First-principles data

DD-PBE0 predicts that an antimony dopant on a sulfur site (Sb_S) in AgCNS (space group Pnnm, no. 58) (1 out of 16) has a computed maximum gap around the Fermi energy of 2.019 eV, a computed energy gap between occupied and unoccupied states of 1.888 eV, a net magnetic moment of the simulation cell (spin only) of 1 Bohr magnetons and a largest on-site spin moment of 0.137 Bohr magnetons. Experimentally, AgCNS (C2/c) has a band gap of 3.4 eV (powder, nanostructure, diffuse reflectance).
DFT (r2SCAN) predicts that a nitrogen dopant on an arsenic site (N_As) (site 6 of 8) in ordered Ga0.75Al0.25As (space group P3m1, no. 156) (1 out of 24) has a computed maximum gap around the Fermi energy of 0.252 eV and a computed energy gap between occupied and unoccupied states of 0.252 eV. Experimentally, Ga0.75Al0.25As (alloy, F-43m) has a band gap of 1.81 eV (film, 300 K, direct, reflectivity).
optPBE-vdW gives Cs6Na3Ir3OCl17 (space group P1, no. 1) (remark: doubtful) a computed maximum gap around the Fermi energy of 0.918 eV.
DFT-LDA gives Se substituting for Ge in rutile GeO2 (space group P42/mnm) (1 in 16) a computed maximum gap around the Fermi energy of 1.945 eV and a computed energy gap between occupied and unoccupied states of 1.945 eV. Measurements on undoped GeO2 (rutile, P42/mnm) find a band gap of 4.68 eV (10 K, optical absorption).